With r2SCAN, we obtain for TiCu6Ga6 in Immm, No. 71 a bulk modulus of 131 GPa.

With r2SCAN, we obtain for triclinic MoO3·H2O a bulk modulus of 30 GPa.

Calculations on Cu2SiSe3 in P21/c with r2SCAN+rVV10 yield a bulk modulus of 55 GPa.

With r2SCAN, we obtain for TmNb3MoS8 in P63/mmc, No. 194 a bulk modulus of 83 GPa.

With r2SCAN, we obtain for Ta2Nb4AuBi in Cmcm, No. 63 a bulk modulus of 127 GPa.

With r2SCAN, we obtain for Sc3Al in P63/mmc, No. 194 a bulk modulus of 69 GPa.

Calculations on Na3YIn2S6 in C2/m with r2SCAN yield a bulk modulus of 51 GPa.

With r2SCAN+rVV10, we obtain for Cs2Ba4Ag2Au21 in C2/m, No. 12 a bulk modulus of 52 GPa.

With r2SCAN, we obtain for Cr3Ru2HgGe in P4/nmm, No. 129 a bulk modulus of 112 GPa.

With r2SCAN+U, we obtain for KFeSi3O8 in P3, No. 143 a bulk modulus of 47 GPa.

With r2SCAN, we obtain for Ca5Ir2ICl in Aea2 a bulk modulus of 25 GPa.

Calculations on Sc8CN3 in R-3m, No. 166 with r2SCAN yield a bulk modulus of 102 GPa.

With r2SCAN, we obtain for LiFe7Co16Sn7P in I4mm, No. 107 a bulk modulus of 179 GPa.

With r2SCAN, we obtain for Ni6RuZn in I41/amd a bulk modulus of 213 GPa.

Calculations on Mg2WMo5Se8 in P1, No. 1 with r2SCAN yield a bulk modulus of 59 GPa.

Calculations on Bi2O3 in P-1 with r2SCAN yield a bulk modulus of 34 GPa. When Bi2O3 (alpha, monoclinic, P21/c) is measured, the bulk modulus is 85.4 GPa (powder, 300 K, high-pressure synchrotron XRD).

With r2SCAN, we obtain for Sr3Rh8O16 in Pmm2, No. 25 a bulk modulus of 104 GPa.

With r2SCAN+rVV10, we obtain for Cs2Na2Bi2TeS3 in Pc a bulk modulus of 17 GPa.

Calculations on Ba3In2WO9 in P-3m1 with r2SCAN yield a bulk modulus of 142 GPa.

With r2SCAN, we obtain for LiIrO4 in Cmmm, No. 65 a bulk modulus of 86 GPa.

Calculations on CoGeTe in Pbca, No. 61 with r2SCAN yield a bulk modulus of 111 GPa.

With r2SCAN, we obtain for Ba2Ta15O32 in R-3 a bulk modulus of 146 GPa.

Calculations on Na4Li3Ba8AgTe8F8 in P-42m with r2SCAN+rVV10 yield a bulk modulus of 39 GPa.

With r2SCAN, we obtain for B6Sb in P-3m1 a bulk modulus of 42 GPa.